According to vdW-DF2, Nb2TaMo (space group Pmmm) has an electronic density of states near the Fermi level (within about 0.2 eV) of 1.278 states/eV per atom and a mean Fermi velocity ⟨v_F⟩ of 4.921 10⁵ m/s.
According to PBEsol, Cu1 O4 Pb2 (space group I4/mmm) has a bulk modulus of 135 GPa.
According to r²SCAN, wurtzite gallium nitride (space group P63mc) (shear strain of +6.75% between the [11-20] and [1-100] directions) has a mean nearest-neighbour (NN) spacing of 1.935 Å, a distance from gallium to the closest atom in its first coordination shell of 1.935 Å and a longest Ga–X distance (X = first-shell neighbor) of 1.960 Å.
According to HSE06, TaMo2W3 (space group P4/mmm) has a bulk modulus of 296 GPa.
At the r²SCAN level, As1 Au1 Ca2 (space group R3m) shows an average electron effective mass of 0.49 m0.
According to r²SCAN, Mo1 N1 W1 (space group P4/nmm) has a lowest zone-centre optic mode frequency (negative when imaginary) of 107.4 1/cm.
According to PET-MAD-S 1.6 (machine-learned potential), ordered Cs0.5Rb0.5GeF3 (space group Pm) has a shear modulus (VRH average) of 6.34 GPa, an E_VRH of 16.77 GPa, a Hill-averaged Poisson ratio of 0.323, an isotropic aggregate V_P of 2.533 km/s, a transverse wave speed c_T in a polycrystalline solid of 1.295 km/s and an elastic-constant Debye temperature T_D of 156.6 K.
According to rMS-RPBEl, rock-salt gallium telluride (space group Fm-3m) (uniaxial strain ε = -1% along [111]) has a volume per atom of 25.1 Å³ per atom. In the lab, unstrained GaTe (C2/m) shows a volume of 29.94 Å³/atom (diffraction).
According to LDA, Bi1 Ge1 Te3 (space group R-3) (uniaxial strain ε = +4.5% along [1-100]) (remark: doubtful: the gap is so narrow that the bands may be crossed or inverted) has a computed bandgap energy of 0.12 eV.
According to rev-vdW-DF2, SnZnS2 (space group R3m) has a volume per atom of 24.6 Å³ per atom.
At the EAM (force field) level, Ti2 W3 (space group R-3m) (+3% biaxial strain parallel to (0001), zero out-of-plane strain) shows an E_strained − E_unstrained of 42.95 meV atom⁻¹ and a ⟨σ_∥⟩ (tension positive) of 13.05 GPa.
At the RPA@r2SCAN level, cesium aluminum hydride (space group F-43m) shows an enthalpy of formation of -0.29 eV atom⁻¹. Experiment gives CsAlH4 (phase not stated) a formation enthalpy of -164.8 kJ/mol (single crystal).
At the OFR2 level, barium trisulfide (space group Aea2) shows a computed minimum direct energy gap of 1.196 eV. In the lab, BaS3 (P-421m) shows an optical gap of 2.6 eV (give or take 0.1, at room temperature, from a Tauc plot of transmittance, on a polycrystalline film).
At the PBEsol level, Br1 Ca1 Cl1 Cs2 I2 (space group Immm) shows a volume per atom of 41.1 Å³ per atom.
At the SevenNet-0 (machine-learned potential) level, Pb3 S3 Te1 Zn1 (space group Pm) (remark: without LO-TO splitting) shows a highest-frequency Γ mode without LO–TO splitting of 226 1/cm.
According to TPSSh, I4 In1 Na1 Rb2 (space group P2/m) has a computed minimum direct energy gap of 3.605 eV.
According to HSE06, Mg3Rh4Al (space group P4/mmm) has an electronic density of states near the Fermi level (within about 0.2 eV) of 0.303 states/eV per atom.
At the r2SCAN+D3(BJ)-ATM level, Al3 Bi1 In4 P6 (space group Cm) (remark: doubtful) shows an average electronic part of the relative permittivity of 9.726 and a static refractive index n(0) averaged over directions of 3.119.
According to LDA (VWN), In2 Ir1 (space group I4/mcm) has an electronic density of states near the Fermi level (within about 0.2 eV) of 0.489 states/eV per atom.
According to optB88-vdW, Hf2Si (space group I4/mcm) (remark: doubtful) has an electronic density of states near the Fermi level (within about 0.4 eV) of 0.449 states/eV per atom.
According to r²SCAN, Al2 Ga1 In3 Sb6 (space group P31m) has a density of 5.163 g/cc, a mean nearest-neighbour (NN) spacing of 2.711 Å, an a-axis lattice constant of 7.757 Å, a cell length c of 7.399 Å, a mean separation ⟨d⟩ between gallium and its 4 closest neighbors of 2.698 Å and a mean separation ⟨d⟩ between aluminum and its 4 closest neighbors of 2.711 Å.
At the r2SCAN+D3(BJ) level, ordered Hf0.5Ti0.5SnS2Se2 (space group P1) shows a volume per atom of 23.8 Å³ per atom.
At the PBEsol level, ordered AgGaS1.5Te0.5 (space group C2) shows a transverse wave speed c_T in a polycrystalline solid of 1.914 km/s and an elastic-constant Debye temperature T_D of 225.9 K.
At the HISS level, Co3 Ni1 (space group Pm-3m) (at 4.5 GPa) shows a volume per atom of 11.0 Å³ per atom.
At the r2SCAN-L level, In3SbSe2 (space group I4/mmm) shows a volume per atom of 26.5 Å³ per atom.
At the PBEsol level, Pt2Ni2CuRu3 (space group Fmmm) shows a volume per atom of 12.9 Å³ per atom.
According to LDA, Ge1 S4 Sc2 (space group R-3m) has a volume per atom of 21.0 Å³ per atom.
At the r²SCAN level, BaCdGa (space group P63/mmc) (on the lattice of BaCdSn) shows a computed bandgap energy of 0.00 eV.
At the r²SCAN level, Mo2NbSb (space group P42/mmc) shows an enthalpy of formation of -0.09 eV atom⁻¹.
According to mBEEF, magnesium hexafluorotitanate (space group C2/m) (remark: doubtful) has an average electron effective mass of 6.65 m0.
According to MACE-MPA-0 (machine-learned potential), rhombohedral nickel carbide ((0001)-plane biaxial strain: +1.2%) (remark: without LO-TO splitting) has a highest-frequency Γ mode without LO–TO splitting of 605 1/cm.
According to rev-vdW-DF2, cesium tin chloride (space group Pnma) has a computed bandgap energy of 2.71 eV. Experiment gives CsSnCl3 (phase not stated) a band gap of 2.8 eV.